| Crystal | Space group | Method | Calculated E$_{gap}$ [eV] | measured |
|---|---|---|---|---|
| TlP$_2$ON$_3$ | Ima2 | TASK | 4.3 | - |
| Cd$_2$SbI | P$\bar{4}$m2 | r²SCAN+rVV10 | 1.1 | - |
| alpha-germanium(II) telluride | R3m | HSE06 | 0.8 | optical gap 0.5 eV |
| Ca$_2$H$_3$Br | R$\bar{3}$m | DD-r²SCANH with spin-orbit coupling | 1.8 | - |
| K$_2$MgF$_4$ | I4/mmm | DD-r²SCANH | 12.8 | - |
| LaLuSe$_3$ | Cmcm | HSE06 | 1.1 | - |
| Mg$_3$In$_2$N$_4$ | C2 | r2SCAN | 1.0 | - |
| Cs$_5$Hg$_6$Sn$_5$F$_{29}$ | P2/m | HSE06 | 3.5 | - |
| Rb2KH2(BH4) | P3m1 | HSE06 | 4.5 | - |
| K$_4$BeAs$_2$ | R$\bar{3}$m | HSE06 | 1.6 | - |
| LiSi(CN$_2$)N | P3m1 | HSE06 | 3.2 | - |
| ScTa2O2N3 | Cmcm | HSE06 | 2.5 | - |
| SrPd$_3$Be$_2$ | P6/mmm | PBEsol | 0.0 | - |
| Mg$_2$ZnTeO$_6$ | P1 | PBE0 | 5.2 | - |
| silver iron disulfide | I$\bar{4}$2d | HSE06 | 1.9 | AgFeS2 (I-42d): band gap 0.88 eV (nanostructure, optical measurements on nanowire ensembles) |
| KCa2YO4 | Fmm2 | r2SCAN | 3.6 | - |